We ran DFT-r2SCAN on SmGa2 intermetallic (P6/mmm) and found that its bulk modulus is 80 GPa.
We ran DFT-r2SCAN on the (10-11) facet of rubidium scandium sulfide RbScS2 (R-3m) and found that its surface energy is 0.5 J/m².
We ran DFT-HSE06 on the cesium yttrium manganese selenide CsYMnSe3 (Cmcm) and found that its calculated least direct gap is 3.07 eV and its calculated band gap with spin-orbit coupling is 3.03 eV.
When xenotime YPO4 (I41/amd) is calculated with AFQMC on the volume (with the RPA's size correction), the bulk modulus by AFQMC is 146.1 GPa, the volume by AFQMC is 11.89 Å³ per atom and the correction by AFQMC to the volume is -0.7 %. As measured, YPO4 (I41/amd) has a bulk modulus of 149 GPa (zircon, 300 K, synchrotron powder XRD) and a volume of 11.87 Å³/atom (diffraction).
We ran DFT-r2SCAN on the fluorite-type AuGa2(110) surface and found that its surface energy is 0.8 J/m².
When CuGa2AsSe2 (I-4m2) is calculated with r2SCAN+rVV10, the formation energy is -0.5 eV per atom.
When johannsenite (CaMnSi2O6) is calculated with derived from the RPA on the spins' coupling (on r2SCAN+U's orbitals), the lead of the best antiparallel order over parallel spins by the RPA is 9.8 meV per magnetic atom.
We ran r2SCAN+D4 on C2H6Te2 (C2/c) and found that its formation energy is -0.1 eV per atom.
We ran DFT-PBEsol on Ruddlesden-Popper SrLa2Al2O7 and found that its formation energy is -3.3 eV per atom.
We ran r2SCAN+U on the nickel molybdenum oxide Ni2Mo3O8 (P63mc) (remark: not an altermagnet) and found that its spin polarisation of a current along its best direction is 0.00 %, its largest altermagnetic splitting is 0.00 eV and its mean altermagnetic splitting is 0.000 eV.
We ran r2SCAN+rVV10 on Na2Sn2O3 (I213) and found that its formation energy is -1.6 eV per atom.
We ran r2SCAN+rVV10 on the copper beryllium gallium selenide CuBeGaSe3 (Cc) and found that its net magnetic moment is 0.0 μB per atom.
When CrCoIr2 (Pmm2) is calculated with DFT-r2SCAN, the shear modulus is 130 GPa and the Young's modulus is 329 GPa.
We ran rev-vdW-DF2 on tin ditelluride (P-3m1) and found that its density is 6.61 g/cm³, its energy above competing phases is 70 meV/atom and its states at Fermi level is 0.55 per eV per atom.
When the calcium scandium niobium oxide Ca2ScNbO6 (P21/c) is calculated with derived from HSE06 under pressure (with r2SCAN's cells and pressures), the fall in the excess of the least direct HSE06 gap over the band gap for 1% more volume is 0.000 meV.
When the manganese tin oxide Mn2Sn3O8 (P63mc) is calculated with DFT-HSE06, the largest atomic moment is 4.22 μB, the magnetisation is 0.00 T and the lead of parallel spins over the best other order is -11 meV per magnetic atom.